Calculated properties

| Compound | Space group | Case | Method | Mean atomic volume [A^3/atom] | observed |
|---|---|---|---|---|---|
| In3As2S | P-3m1 | - | PBEsol | 22.1 | - |
| Ti2SiGe | P2/m | - | OFR2 | 15.1 | - |
| Ge2S3Se | Pm | +1% biaxial strain in the (100) plane | r²SCAN+rVV10 | 20.9 | - |
| InSnRbBr6 | P312 | - | PET-MAD-S 1.6 (machine-learned potential) | 39.2 | - |
| Cu2CdSnSeTe3 | Cm | +3% uniaxial strain along [010] | HISS | 29.0 | - |
| Ti2Al2CN | Imm2 | - | LDA | 11.8 | - |
| Al4GaN5 | Imm2 | - | r²SCAN+D3(BJ)-ATM | 10.5 | - |
| PtAlSn | F-43m | - | HSE06 | 19.5 | - |
| CSbO3 | R-3m | - | optPBE-vdW | 13.5 | - |
| NiFe2 | Cmmm | - | vdW-DF2 | 12.2 | - |
| φ-In2Ag | I4/mcm | - | HISS | 22.4 | volume = 22.17 Å³/atom (diffraction) |
| SnGe6S3Te4 | Cm | - | LDA | 23.8 | - |
| BiGaCo2Nb2 | I-42d | - | HSE06 | 16.6 | - |
| Mg2GeSn | I4/mmm | - | r2SCAN | 21.1 | - |
| PbSi2CGe2 | P3m1 | +2% biaxial strain in the (11-20) plane | r²SCAN+rVV10 | 20.8 | - |
| Cu2TiGe | P4/mmm | - | rev-vdW-DF2 | 13.9 | - |